DFT results

CaMg₂Sb₂ (#164) (under uniaxial strain of +2.4% in the [1-100] direction) was studied in PBE, where its a-axis lattice constant equals 4.766 angstrom, its c lattice constant equals 7.543 angstrom, its ρ equals 3.776 g cm⁻³, its mean nearest-neighbor separation equals 2.958 angstrom, its shortest Sb nearest-neighbour distance equals 2.879 angstrom and its longest Sb bond length in the first coordination shell equals 3.327 angstrom. Experimentally, unstrained CaMg2Sb2 (Al2CaSi2 type, P-3m1) has a density of 3.95 g/cm³ (direct density measurement). Experimentally, unstrained CaMg2Sb2 (P-3m1) has a = 4.66, c = 7.58 Å (diffraction).

MgCd₂SeTe₂ (#156) (under uniaxial strain of -2.4% in the [1-100] direction) was studied in PBEsol, where its mean atomic volume equals 31.3 Å³ per atom.

Within CHGNet 0.3.0 (machine-learned potential), HfWO5 (I4mm) is found to have a mean atomic volume of 19.5 Å³ per atom.

Within PBEsol, BaNiWSnO6 (F-43m) is found to have a maximum local spin moment of 1.585 μ_B.

PbSiGe₂ (#160) was studied in r²SCAN+rVV10 (remark: doubtful: it includes the strain energy of another functional's geometry), where its E_f equals 0.26 eV/atom.

Within PBEsol, Pb₂TiTaO₆ (#123) (under uniaxial strain of +1% in the [100] direction) is found to have a c lattice constant of 7.966 angstrom, a ρ of 9.610 g cm⁻³, a mean nearest-neighbor separation of 2.134 angstrom, a shortest Pb nearest-neighbour distance of 2.687 angstrom, a longest Pb bond length in the first coordination shell of 2.966 angstrom and an average transverse strain of -0.246 %.

rhombohedral aluminum trifluoride (same cell size and shape as GaF₃) was studied in r2SCAN, where its mean nearest-neighbor separation equals 1.821 angstrom and its mean distance between the aluminum site and the 6 closest atoms equals 1.821 angstrom.

SiGe (#25) was studied in PET-MAD-S 1.6 (machine-learned potential), where its mean atomic volume equals 21.4 Å³ per atom.

IrNiCuAl (#99) was studied in PBEsol, where its a-axis lattice constant equals 2.926 angstrom, its c lattice constant equals 5.724 angstrom, its ρ equals 11.57 g cm⁻³ and its mean nearest-neighbor separation equals 2.482 angstrom.

A sheet of GeSb2STe3 (-3% uniaxial strain in its plane, at right angles to a shortest lattice vector) was studied in r2SCAN (remark: doubtful: the k-points may have missed a band edge, or a crossing of bands), where its directional harmonic mean hole mass ⟨1/mh*⟩⁻¹ equals 0.214 m_0.

In₂Al₂NSb₃ (#25) was studied in PBE, where its E_f equals 0.02 eV/atom.

Within PBEsol, PtCu₂ (#225) (same cell size and shape as PtAl₂) (remark: doubtful) is found to have a mean density of states in a window of roughly ±0.2 eV centred on EF of 0.453 states/eV per atom.